Computed values

Formula  Space group  Theory  Remark  Result  experiment
Hf3Zr2In3  Immm  MACE-MPA-0 (machine-learned potential)  -  Voigt–Reuss–Hill shear modulus 48.97 GPa; modulus of elasticity (Hill average) 128.0 GPa; isotropic Poisson ratio (VRH) 0.307; longitudinal sound speed in the polycrystalline material 4.181 km/s; transverse wave speed c_T in a polycrystalline solid 2.208 km/s; Debye characteristic temperature from elastic data 262.5 K  -
FeNi6Pd2  C2/m  PET-OMat-S (machine-learned potential)  -  Voigt–Reuss–Hill shear modulus 77.96 GPa; modulus of elasticity (Hill average) 202.1 GPa; isotropic Poisson ratio (VRH) 0.296; longitudinal sound speed in the polycrystalline material 5.303 km/s; transverse wave speed c_T in a polycrystalline solid 2.854 km/s; Debye characteristic temperature from elastic data 414.7 K  -
AgMnTe2  Cm  MACE-MPA-0 (machine-learned potential)  doubtful  Voigt–Reuss–Hill shear modulus 9.32 GPa; modulus of elasticity (Hill average) 26.02 GPa; isotropic Poisson ratio (VRH) 0.397; longitudinal sound speed in the polycrystalline material 2.932 km/s; transverse wave speed c_T in a polycrystalline solid 1.214 km/s; Debye characteristic temperature from elastic data 135.6 K  -
MoO6TiV  P-31c  MACE-MPA-0 (machine-learned potential)  -  Voigt–Reuss–Hill shear modulus 61.07 GPa; modulus of elasticity (Hill average) 165.2 GPa; elastic modulus C11 275.5 GPa; elastic modulus C12 181.9 GPa; elastic modulus C13 136.6 GPa; elastic modulus C33 239.0 GPa  -
AsCuKRb  P2_1/m  PET-OMat-S (machine-learned potential)  -  Voigt–Reuss–Hill shear modulus 10.30 GPa; modulus of elasticity (Hill average) 26.18 GPa; isotropic Poisson ratio (VRH) 0.272; longitudinal sound speed in the polycrystalline material 3.018 km/s; transverse wave speed c_T in a polycrystalline solid 1.690 km/s; Debye characteristic temperature from elastic data 179.7 K  -
AgCu2Mg4Rh  R-3m  SevenNet-0 (machine-learned potential)  -  Voigt–Reuss–Hill shear modulus 19.37 GPa; modulus of elasticity (Hill average) 53.62 GPa; elastic modulus C11 121.5 GPa; elastic modulus C12 62.34 GPa; elastic modulus C13 51.21 GPa; elastic modulus C33 124.1 GPa  -
IrPbRhSc3  I4/mmm  PET-MAD-S 1.6 (machine-learned potential)  -  Voigt–Reuss–Hill shear modulus 37.95 GPa; modulus of elasticity (Hill average) 99.63 GPa; elastic modulus C11 149.3 GPa; elastic modulus C12 83.59 GPa; elastic modulus C13 57.94 GPa; elastic modulus C33 114.8 GPa  -
Ag2Cu2InSc2Sn  P-4m2  PET-MAD-S 1.6 (machine-learned potential)  -  Voigt–Reuss–Hill shear modulus 28.85 GPa; modulus of elasticity (Hill average) 77.99 GPa; elastic modulus C11 145.7 GPa; elastic modulus C12 36.74 GPa; elastic modulus C13 80.27 GPa; elastic modulus C33 102.6 GPa  -
GeNi2S4  Fd-3m  LDA  doubtful  Voigt–Reuss–Hill shear modulus 23.72 GPa; modulus of elasticity (Hill average) 66.29 GPa; isotropic Poisson ratio (VRH) 0.397  -
C3TiV3  R3m  PET-MAD-S 1.6 (machine-learned potential)  -  Voigt–Reuss–Hill shear modulus 102.0 GPa; modulus of elasticity (Hill average) 262.4 GPa; elastic modulus C11 424.5 GPa; elastic modulus C12 104.6 GPa; elastic modulus C13 103.5 GPa; elastic modulus C33 375.8 GPa  -
Ag4Cu5  I4/mmm  EAM (force field)  doubtful: it relaxed to a cell whose proportions differ from the given one's by over 8%  Voigt–Reuss–Hill shear modulus 28.27 GPa; modulus of elasticity (Hill average) 78.46 GPa; elastic modulus C11 144.7 GPa; elastic modulus C12 85.36 GPa; elastic modulus C13 116.0 GPa; elastic modulus C33 135.1 GPa  -
BaO6PbZr2  Amm2  SevenNet-l3i5 (machine-learned potential)  -  Voigt–Reuss–Hill shear modulus 62.63 GPa; modulus of elasticity (Hill average) 160.5 GPa; isotropic Poisson ratio (VRH) 0.281; longitudinal sound speed in the polycrystalline material 5.525 km/s; transverse wave speed c_T in a polycrystalline solid 3.047 km/s; Debye characteristic temperature from elastic data 406.9 K  -
AsIn3P2  Immm  GFN1-xTB (tight binding)  -  Voigt–Reuss–Hill shear modulus 44.61 GPa; modulus of elasticity (Hill average) 116.1 GPa; isotropic Poisson ratio (VRH) 0.301; longitudinal sound speed in the polycrystalline material 4.817 km/s; transverse wave speed c_T in a polycrystalline solid 2.570 km/s; Debye characteristic temperature from elastic data 316.4 K  -
Zr2GeAs3  P-4m2  PET-MAD-S 1.6 (machine-learned potential)  -  Voigt–Reuss–Hill shear modulus 52.35 GPa; modulus of elasticity (Hill average) 133.0 GPa; elastic modulus C11 159.3 GPa; elastic modulus C12 69.62 GPa; elastic modulus C13 54.24 GPa; elastic modulus C33 194.0 GPa  -
Cu4InMg3  I4/mmm  PET-OMat-S (machine-learned potential)  -  Voigt–Reuss–Hill shear modulus 37.59 GPa; modulus of elasticity (Hill average) 96.54 GPa; elastic modulus C11 146.0 GPa; elastic modulus C12 14.61 GPa; elastic modulus C13 62.99 GPa; elastic modulus C33 97.84 GPa  -
Cu4Al5  P-1  MACE-MPA-0 (machine-learned potential)  -  Voigt–Reuss–Hill shear modulus 34.87 GPa; modulus of elasticity (Hill average) 93.96 GPa; isotropic Poisson ratio (VRH) 0.347; longitudinal sound speed in the polycrystalline material 5.368 km/s; transverse wave speed c_T in a polycrystalline solid 2.595 km/s; Debye characteristic temperature from elastic data 361.5 K  -
Cd3S2Te  P6_3mc  Stillinger-Weber (force field)  -  Voigt–Reuss–Hill shear modulus 30.16 GPa; modulus of elasticity (Hill average) 76.08 GPa; elastic modulus C11 92.00 GPa; elastic modulus C12 33.26 GPa; elastic modulus C13 31.18 GPa; elastic modulus C33 103.1 GPa  -
SnGe3Te4  Pmmm  PET-OMAD-S (machine-learned potential)  -  Voigt–Reuss–Hill shear modulus 28.33 GPa; modulus of elasticity (Hill average) 70.87 GPa; isotropic Poisson ratio (VRH) 0.251; longitudinal sound speed in the polycrystalline material 3.612 km/s; transverse wave speed c_T in a polycrystalline solid 2.083 km/s; Debye characteristic temperature from elastic data 229.7 K  Ge0.75Sn0.25Te (alloy, R3m): longitudinal speed of sound 3 km/s (resonant ultrasound spectroscopy), transverse speed of sound 1.6 km/s (resonant ultrasound spectroscopy); SnGe3Te4 (alloy, R3m): shear modulus 16.5 GPa (resonant ultrasound spectroscopy at room temperature), Young's modulus 42.9 GPa (resonant ultrasound spectroscopy at room temperature), Poisson's ratio 0.29 (resonant ultrasound spectroscopy at room temperature)
Cr8Hf2TaV  P-4m2  MACE-MPA-0 (machine-learned potential)  -  Voigt–Reuss–Hill shear modulus 61.26 GPa; modulus of elasticity (Hill average) 164.9 GPa; elastic modulus C11 266.2 GPa; elastic modulus C12 121.8 GPa; elastic modulus C13 145.3 GPa; elastic modulus C33 244.1 GPa  -
Ni3Zr5  P4/mmm  SevenNet-0 (machine-learned potential)  -  Voigt–Reuss–Hill shear modulus 17.55 GPa; modulus of elasticity (Hill average) 50.09 GPa; elastic modulus C11 135.6 GPa; elastic modulus C12 107.0 GPa; elastic modulus C13 99.37 GPa; elastic modulus C33 142.0 GPa  -
CoCu2  P2_1/m  EAM (force field)  not the ground state  Voigt–Reuss–Hill shear modulus 57.62 GPa; modulus of elasticity (Hill average) 150.1 GPa; maximum zone-centre vibrational frequency of the computational cell 293.4 cm^-1; isotropic Poisson ratio (VRH) 0.303; longitudinal sound speed in the polycrystalline material 4.784 km/s; transverse wave speed c_T in a polycrystalline solid 2.546 km/s  -
C2Gd  C2/m  PET-OMat-S (machine-learned potential)  -  Voigt–Reuss–Hill shear modulus 47.76 GPa; modulus of elasticity (Hill average) 119.2 GPa; isotropic Poisson ratio (VRH) 0.248; longitudinal sound speed in the polycrystalline material 4.423 km/s; transverse wave speed c_T in a polycrystalline solid 2.562 km/s; Debye characteristic temperature from elastic data 353.0 K  -
InNaSnTe4  I-4  MACE-MPA-0 (machine-learned potential)  -  Voigt–Reuss–Hill shear modulus 7.42 GPa; modulus of elasticity (Hill average) 19.21 GPa; elastic modulus C11 21.84 GPa; elastic modulus C12 8.98 GPa; elastic modulus C13 14.43 GPa; elastic modulus C33 23.17 GPa  -
Se2Sr  C2/c  optB88-vdW  -  Voigt–Reuss–Hill shear modulus 17.22 GPa; modulus of elasticity (Hill average) 45.39 GPa; isotropic Poisson ratio (VRH) 0.318; longitudinal sound speed in the polycrystalline material 3.727 km/s; transverse wave speed c_T in a polycrystalline solid 1.927 km/s; Debye characteristic temperature from elastic data 208.3 K  -